[PBEsol+U] Ba2TiZrO6 [P4/mmm]: volume = 14 Å³ per atom
[PBE+D3(BJ)] W3MoS7Se [P3m1, No. 156], -1% biaxial strain in the (0001) plane: lattice constant a = 3.136 Å, lattice constant c = 24.49 Å, density = 7.568 g/cm³, mean distance to the nearest neighbour = 2.410 Å, shortest distance from W to its first shell of neighbours = 2.397 Å, longest distance from W to its first shell of neighbours = 2.518 Å
[r²SCAN] cubic BN, -2.4% biaxial strain in the (001) plane: energy relative to the unstrained cell = 21.05 meV/atom, mean in-plane stress, positive in tension = -24.29 GPa
[SevenNet-l3i5 (machine-learned potential)] Zr2CoCu [Pm], +0.75% uniaxial strain along [001]: energy relative to the unstrained cell = 0.120 meV/atom, uniaxial stress, positive in tension = 0.304 GPa
[r²SCAN] W4MoN5 [P-6m2]: density of states within about 0.2 eV of the Fermi level = 0.520 states/eV per atom
[PBEsol] In2NP [P-4m2, No. 115]: lowest optical phonon at the zone centre (negative if imaginary) = 85.27 cm⁻¹
[PBEsol] FeCoPtNi [Pmmm], +3.6% shear strain between [001] and [010]: magnetic moment = 1.4 μB per atom; vs experiment: unstrained Fe0.25Co0.25Ni0.25Pt0.25 (alloy, Fm-3m): saturation moment per atom 1.456 μB (50 K, isothermal magnetization curve)
[WC] zinc blende SiGe: volume = 21 Å³ per atom
[PBE] WSiC2 [P-4m2, No. 115]: formation energy = 0.4 eV per atom
[HSE06] AgBa3N [P63/mmc]: computed band gap = 0.0 eV
[r2SCAN+rVV10] GeVCSn [R3m, No. 160]: density of states within about 0.2 eV of the Fermi level = 0.493 states/eV per atom, mean Fermi velocity = 6.001 10⁵ m/s
[PBE] CoWP [Pnma, No. 62], +1.5% biaxial strain in the (001) plane: density of states within about 0.4 eV of the Fermi level = 0.625 states/eV per atom, energy relative to the unstrained cell = 7.202 meV/atom, mean in-plane stress, positive in tension = 6.384 GPa
[LDA] Pt4S3Se5 [P3m1, No. 156], +2.4% biaxial strain in the (0001) plane: density of states within about 0.4 eV of the Fermi level = 0.259 states/eV per atom
[PBE] SnGeO4 [Cmmm]: lowest optical phonon at the zone centre (negative if imaginary) = 120.5 cm⁻¹
[MACE-MPA-0 (machine-learned potential)] Ta3Pt3Ge2Si [P-6, No. 174]: elastic constant C44 = 101.9 GPa
[r2SCAN+rVV10] Si3C [P3m1, No. 156]: volume = 15 Å³ per atom